Calculated properties

Sr2LuIn in Fm-3m by GGA-PBEsol -> lowest optical phonon at the zone centre (negative if imaginary) 64.25 cm⁻¹
PbCdSeTe in R3m, +1.5% strain applied along the [11-20] axis by HSE -> theoretical band gap 0.53 eV
Sb2Te3 in Pnma, +3% biaxial strain in the (100) plane by PBE+D3(BJ) (remark: doubtful) -> hole mass (harmonic mean over directions) 0.270 m_e; vs lab value: unstrained Sb2Te3 (R-3m): hole mass = 0.34 m_e (lower valence band, pocket principal axis m2)
WMo3S8 in P-6m2 by HSEsol -> theoretical band gap 1.35 eV
SnZnS2 in P4mm by vdW-DF-cx (remark: without LO-TO splitting) -> highest zone-center phonon 296 cm⁻¹
Sn3PbS2Se2, two-dimensional crystal, in-plane strain: -0.75%, biaxial by GGA-PBE (remark: doubtful) -> ionization energy 4.30 eV
TiFeH2 in Pmma by GGA-PBE -> theoretical band gap 0.00 eV
Na2CuF4 in P21/c by PBE+D3(BJ) -> largest spin moment on one atom 0.674 μB
Sn2Ge5Si in P3m1 by MS2 -> formation energy 0.09 eV per atom
YZr2Ni3Al3 in Ima2 by GGA-PBEsol -> density of states within about 0.4 eV of the Fermi level 0.592 states/eV per atom
Ba3GeS4 in Pm-3m by B3LYP -> theoretical band gap 2.20 eV
Pd4GeSi in Pmn21, constrained to the Ni4GeSi lattice by GGA-PBEsol -> theoretical band gap 0.00 eV
B4N3Sb in Pmm2 by GGA-PBEsol -> density 5.105 g/cm³, mean distance to the nearest neighbour 1.726 Å, lattice constant a 2.659 Å, lattice constant b 6.479 Å, lattice constant c 3.909 Å, mean distance from the Sb site to its 4 nearest neighbours 2.302 Å
4H-SiC in P63mc, +1% biaxial strain in the (11-20) plane by GGA-PBE -> theoretical band gap 2.10 eV; vs lab value: unstrained SiC (4H, P63mc): band gap = 3.26 eV (below 5 K)
hexagonal YAlO3 in P63/mmc, -0.8% strain applied along the [1-100] axis by HSE06@PBE -> theoretical smallest direct gap 5.771 eV
YInAlN3 in C2/m by GGA-PBEsol -> hole mass (harmonic mean over directions) 0.629 m_e
hcp Mg in P63/mmc, biaxially strained by +2% in the (0001) plane, cell otherwise fixed by GGA-PBEsol (remark: without LO-TO splitting) -> highest zone-center phonon 250 cm⁻¹; vs lab value: unstrained Mg (hcp, P63/mmc): highest zone-centre phonon = 7.23 THz (290 K, Γ3+ mode, from force-constant fit to measured phonon data)
KYF4 in R-3m, +4.5% shear strain between [0001] and [1-100] by HSE06@PBE -> theoretical band gap 9.21 eV
MgCd3Te4 in P3m1, +3% strain applied along the [11-20] axis by GGA-PBE -> volume 35.9 Å³ per atom
Sn3SiO8 in Immm by GGA-PBEsol -> electron effective mass 0.22 electron masses
MgIn2GeO6 in P-6m2 by MACE-MPA-0 (machine-learned potential) -> bulk modulus 139 GPa
Ti2V2Mn2FeCo in P4mm by SevenNet-0 (machine-learned potential) -> lowest optical phonon at the zone centre (negative if imaginary) 84.05 cm⁻¹
CdV2GeO6 in R3 by GGA-PBE -> volume 12.2 Å³ per atom
PdPt2Ni3Si6 in P4mm by WC -> theoretical band gap 0.00 eV
PbSn in I-4m2 by optB88-vdW -> volume 31.6 Å³ per atom
Cs4I3Br in Im-3m, under 6 GPa pressure by PW91 -> theoretical band gap 3.77 eV
half-Heusler TiNiSi by rev-vdW-DF2 -> volume 14.3 Å³ per atom; vs lab value: TiNiSi (Pnma): volume = 13.19 Å³/atom (diffraction)
PbSi3C3Sn in P3m1, on the lattice of GeSi3C3Sn by GGA-PBEsol -> density of states within about 0.2 eV of the Fermi level 0.384 states/eV per atom
CoPt2Ni3 in Cm, +2.4% biaxial strain parallel to (100) by EAM (force field) -> volume 12.0 Å³ per atom
PbSi7C4Ge4 in P3m1, under 7.5 GPa pressure by GFN1-xTB (tight binding) -> theoretical band gap 0.00 eV
InSe, sheet by LDA -> electron affinity 4.48 eV
LiPb2O6I in Fm-3m, -3% biaxial strain parallel to (111) by GGA-PBE -> lattice constant a 7.980 Å, density 8.435 g/cm³, mean distance to the nearest neighbour 2.090 Å, shortest distance from O to its first shell of neighbours 1.894 Å, longest distance from O to its first shell of neighbours 2.097 Å, strain normal to the (111) plane 2.183 %